Sc4In3N7 in C2/m | PET-OMat-S (machine-learned potential) | volume per atom: 12.2 A^3/atom
TaNiAl2 in I-4m2, no. 119, ε_[001] = -1.5%, uniaxial | MACE-MPA-0 (machine-learned potential) | volume per atom: 14.7 A^3/atom
Mo2SSeTe2 in P3m1, no. 156 | PBE+D3(BJ) | volume per atom: 21.0 A^3/atom
Li2Zn3Te4 in P-43m, no. 215, under biaxial strain of +0.8% in the (111) plane | GGA-PBEsol | volume per atom: 26.3 A^3/atom
AlB5N6 in R3, no. 146 | CHGNet 0.3.0 (machine-learned potential) | volume per atom: 6.7 A^3/atom
Pb3Se2Te in C2/m, no. 12, under biaxial strain of +1% in the (001) plane | LDA | volume per atom: 29.5 A^3/atom
Mg2HgSeTe2 in I-4m2, +3.6% biaxial strain in the (001) plane | GGA-PBEsol | volume per atom: 31.4 A^3/atom
ordered Al0.5Ga0.5P in P3m1, no. 156, at a pressure of 6 GPa | GFN1-xTB (tight binding) | volume per atom: 20.4 A^3/atom
calcite-type ScBO3 in R-3c | RPBE | volume per atom: 10.5 A^3/atom [measured: volume 9.93 Å³/atom (diffraction)]
Ge2PbC3 in P3m1, no. 156 | MACE-MPA-0 (machine-learned potential) (remark: doubtful: it relaxed to a cell whose proportions differ from the given one's by over 8%) | volume per atom: 14.9 A^3/atom
ZrTiTa2Si2 in Amm2, no. 38, at a pressure of 12 GPa | LDA | volume per atom: 15.2 A^3/atom
HfMn6Sn6 in P6/mmm, no. 191, ε_[0001] = +1.5%, uniaxial | GGA-PBEsol | volume per atom: 16.8 A^3/atom
GeSi3O8 in P-4m2, at 6 GPa | GGA-PBE | volume per atom: 17.5 A^3/atom
Cd2MgSe3 in P3m1, +4.5% uniaxial strain along [1-100] | PET-OMAD-S (machine-learned potential) | volume per atom: 27.8 A^3/atom
In4AlP5 in R3m, -3% biaxial strain in the (0001) plane | LDA | volume per atom: 22.9 A^3/atom
ScNb2VB4 in P1, P1 order with 50% unlike pairs | SevenNet-0 (machine-learned potential) | volume per atom: 11.3 A^3/atom
Fe2O3 in R-3c, no. 167, ε_[0001] = -2%, uniaxial | rigid-ion Morse (force field) | volume per atom: 9.4 A^3/atom [measured: unstrained Fe2O3 (R-3c): volume 10.06 Å³/atom (diffraction)]
ordered Sn0.5Si0.5P in P3m1, no. 156 | r²SCAN | volume per atom: 26.8 A^3/atom
ordered Na0.8Li0.2F in R-3m, no. 166, ε_[0001] = +1%, uniaxial | GGA-PBEsol | volume per atom: 11.7 A^3/atom
AuGa3 in Amm2, no. 38, under biaxial strain of +1.5% in the (001) plane | PET-OMat-S (machine-learned potential) | volume per atom: 19.1 A^3/atom
FeCoB in Fmmm, no. 69 | GGA-PBEsol | volume per atom: 8.5 A^3/atom
hcp La in P63/mmc, no. 194, under biaxial strain of -0.8% in the (0001) plane | GGA-PBEsol | volume per atom: 34.2 A^3/atom [measured: unstrained La (Fm-3m): volume 37.30 Å³/atom (diffraction)]
B1 SrTe | PET-MAD-S 1.6+D3(BJ) (machine-learned potential) | volume per atom: 36.7 A^3/atom
Ba2ZrSnO6 in Fm-3m, no. 225, at a pressure of 6 GPa | CHGNet 0.3.0 (machine-learned potential) | volume per atom: 14.4 A^3/atom
Ba3Ru2O7 in I4/mmm | GGA-PBEsol | volume per atom: 14.1 A^3/atom
PbZrO2Se in P4/mmm, no. 123, at a pressure of 6 GPa | GGA-PBE | volume per atom: 18.3 A^3/atom
IrCo4Al7 in Pmmm, +0.5% biaxial strain in the (001) plane | GGA-PBE | volume per atom: 15.1 A^3/atom
γ′-Fe4C in Pm-3m, +3% uniaxial strain along [111] | SevenNet-l3i5 (machine-learned potential) | volume per atom: 10.8 A^3/atom
HfTaTi2Si4 in Pmmm, no. 47 | PET-OMat-S (machine-learned potential) | volume per atom: 15.8 A^3/atom
ZrHf3O8 in C2/m | GGA-PBE | volume per atom: 14.4 A^3/atom
FePdCo2 in I4/mmm, no. 139, under biaxial strain of -2.4% in the (001) plane | GGA-PBEsol | volume per atom: 11.6 A^3/atom
magnetite (Fe3O4) in Fd-3m | SevenNet-0 (machine-learned potential) | volume per atom: 11.2 A^3/atom [measured: volume 10.57 Å³/atom (diffraction)]